First-principles data

Task: estimate the r²SCAN result for Al2STe2 in Imm2, no. 44 (remark: doubtful: two programs disagree under PBEsol).
Answer: mean atomic volume 30 Å^3/atom

Task: estimate the r²SCAN result for BeZn2SSe2 in Imm2, no. 44.
Answer: mean atomic volume 20 Å^3/atom

Q: What does LDA give for RuSi2 in I4/mcm?
A: The density of states within about 0.2 eV of the Fermi energy is 0.437 states/eV per atom.

Q: What does GGA-PBEsol give for Na2AgBr3 in Immm?
A: The ΔE_f is -1.2 eV/atom.

Q: What does BEEF-vdW give for Nb4PdIn in P2/m, no. 10?
A: The density of states within about 0.4 eV of the Fermi energy is 0.748 states/eV per atom.

Q: What does N12 give for zinc germanium nitride in P63/mmc, no. 194 (remark: doubtful: the cell isn't fully relaxed)?
A: The density of states within about 0.2 eV of the Fermi energy is 0.160 states/eV per atom, the stiffness matrix element C11 is 112.8 GPa, the stiffness matrix element C12 is 55.99 GPa, the stiffness matrix element C13 is 63.38 GPa, the stiffness matrix element C33 is 388.9 GPa and the stiffness matrix element C44 is -56.09 GPa.

Task: estimate the LDA result for Sc3Pd2Mg in P4/mmm, no. 123.
Answer: computed E_gap 0.0 eV

Q: What does HSE give for yavapaiite-type BaGeP2O8 in C2/m, no. 12?
A: The mean atomic volume is 13 Å^3/atom.
As measured, it has a volume of 12.95 Å³/atom (293 K, diffraction).